DFT results

## CaSr5O6 (C2/m, #12)
rigid-ion Morse (force field) results
mean atomic volume: 16 Å³/atom

## tetragonal U3Si
r2SCAN meta-GGA results
mean atomic volume: 19 Å³/atom
observed: volume 19.77 Å³/atom (diffraction)